Simulation summary

TiSiO4 [No. 216]
functional: DFT-LDA
electron band mass: 3.28 m0

rock-salt TaC, at 2.5 gigapascals
functional: DFT (PBEsol)
mean atomic volume: 10.9 Å^3/atom
experiment: TaC (Fm-3m) at ambient pressure: volume = 11.04 Å³/atom (diffraction)

α-quartz SiO2 [No. 152]
functional: mBJ
calculated min. direct gap: 8.598 eV
experiment: SiO2 (P42/mnm): optical gap = 8.75 eV (single crystal, 290 K, optical absorption threshold)

cubic perovskite KMgH3
functional: DFT (PBEsol)
calculated min. direct gap: 4.562 eV